Formula & Symmetry & Case & lab value & Method & Remark & Result \\
\hline
Zr2TaNbN4 & P-6m2 & - & - & GGA-PBEsol & - & formation energy -1.6 eV per atom \\
Cs2AgSbCl6 double perovskite & Fm-3m & at 6 GPa & - & PW91 & - & electron effective mass 0.35 electron masses \\
rhombohedral ScInN$_{2}$ & R3m, #160 & P = 5 GPa & - & r²SCAN+rVV10 & - & hole mass (harmonic mean over directions) 0.934 m_e \\
zinc-blende InP & F-43m & - & thermal conductivity = 68 W/(m K) (cubic, 300 K) & GGA-PBEsol & - & mean lattice thermal conductivity at 300 K 64.30 W/(m K); mean lattice thermal conductivity at 300 K with a single isotope of each element 64.98 W/(m K) \\
wurtzite ZnS & P6$_{3}$mc, #186 & uniaxially strained by +0.8% along [0001] & unstrained ZnS (P63mc): volume = 19.81 Å³/atom (diffraction) & GGA-PBEsol & - & volume 19 Å³ per atom \\
rhombohedral Sr$_{2}$PBr & R-3m, #166 & - & - & DFT-LDA & - & electron effective mass 0.43 electron masses \\
trigonal TaZr$_{2}$C$_{2}$N & P3m1, #156 & - & - & DFT-LDA & - & volume 12 Å³ per atom \\
delta′-NbN & P63/mmc & - & NbN (hexagonal epsilon-NbN, P63/mmc): bulk modulus = 373.3 GPa (ceramic, 300 K, ultrasonic interferometry) & PET-OMAD-S (machine-learned potential) & - & bulk modulus 294 GPa \\
rhombohedral RbO$_{3}$Cl & R3m, #160 & - & - & GGA-PBEsol & - & lowest optical phonon at the zone centre (negative if imaginary) 74.11 cm⁻¹ \\
rhombohedral CaMgSi$_{2}$O$_{6}$ & R-3, #148 & - & CaMgSi2O6 (C2/c): linear thermal expansion coefficient = 11.1 10⁻⁶/K (single crystal, 297 to 1273 K, high-temperature single-crystal X-ray diffraction), linear thermal expansion coefficient = 6.46 10⁻⁶/K (single crystal, along c, 297 to 1273 K, high-temperature single-crystal X-ray diffraction); CaMgSi2O6 (clinopyroxene, C2/c): Grüneisen parameter = 1.06 (298 K) & GGA-PBEsol & - & lowest optical phonon at the zone centre (negative if imaginary) 157.4 cm⁻¹; mean electronic relative permittivity 2.928; mean linear thermal expansion coefficient at 300 K 6.658 10⁻⁶/K; thermal expansion coefficient across the c axis at 300 K 6.104 10⁻⁶/K; thermal expansion coefficient along the c axis at 300 K 7.764 10⁻⁶/K; mean Grüneisen parameter at 300 K 1.042 \\
rhombohedral Li$_{3}$Ga$_{2}$ & R-3m, #166 & - & - & GGA-PBEsol & without LO-TO splitting & highest zone-center phonon 407 cm⁻¹ \\
tetragonal KLiTe & P4/nmm, #129 & P = 2 GPa & - & GGA-PBEsol & - & lowest optical phonon at the zone centre (negative if imaginary) 69.55 cm⁻¹; mean lattice thermal conductivity at 300 K 3.795 W/(m K); lattice thermal conductivity across the c axis at 300 K 4.591 W/(m K); lattice thermal conductivity along the c axis at 300 K 2.203 W/(m K); mean lattice thermal conductivity at 300 K with a single isotope of each element 4.010 W/(m K) \\